When NiAs-type MnSb is calculated with DFT-PBE, the total magnetic moment per atom is 1.60 μB/atom. When it is measured, the saturation moment per atom is 1.75 μB. We ran PBEsol+U on ordered Mg0.5Zn0.5O [#65] and found that its average volume per atom is 12.4 Å³/atom.